Compound; Symmetry; Case; Method; Remark; Result; observed
rhombohedral InBi3S6; R3m; -; DFT-HSE06; -; "calculated least direct gap 1.65 eV; calculated band gap with spin-orbit coupling 1.00 eV"; -
tetragonal In3Pt12Ti (112); P4/mmm; -; DFT-r2SCAN; -; work function 4.84 eV; -
monoclinic ZnRhCa4; C2/c; -; DFT-r2SCAN; -; magnetic moment 0.00 μB/atom; -
cubic V2In2O7; Fd-3m; -; DFT-HSE06; -; magnetic moment 0.18 μB/atom; -
orthorhombic TiY4Si2O9F6; Cmcm; -; r²SCAN+rVV10; -; volume 12.5 Å³/atom; volume 12.71 Å³/atom (diffraction)
C15 Ni2Gd; -; -; r²SCAN, from the Fermi surface; -; mean plasma frequency 3.10 eV; -
monoclinic ordered Hf1.5Zr0.5N; C2/m; Os as a dilute alloying solute; DFT-r2SCAN; -; "heat of solution of Os 1.63 eV; heat of solution of Os at saturation 3.05 eV; change of volume by one atom of Os 18.2 Å³"; -
Cd4TeSe3; Pmm2; -; a search for surface states (r²SCAN+rVV10); may differ on a face or cut of like energy; "calculated reach of empty surface states into the gap 0.00 eV; calculated reach of filled surface states into the gap 0.04 eV; calculated part of the gap that surface states fill 0.04 eV"; -
orthorhombic Fe2Sr3O5; Immm; -; DFT-HSE06; -; calculated band gap 2.15 eV; -
trigonal Hf6CO (0001); P-31c; -; DFT-r2SCAN; -; work function 4.25 eV; -
orthorhombic GeNb3Te6; Pnma; -; r²SCAN+rVV10; -; volume 26.6 Å³/atom; -
monoclinic MoVO2 (001); Pc; -; r²SCAN+U+rVV10; -; surface energy 1.28 J/m2; -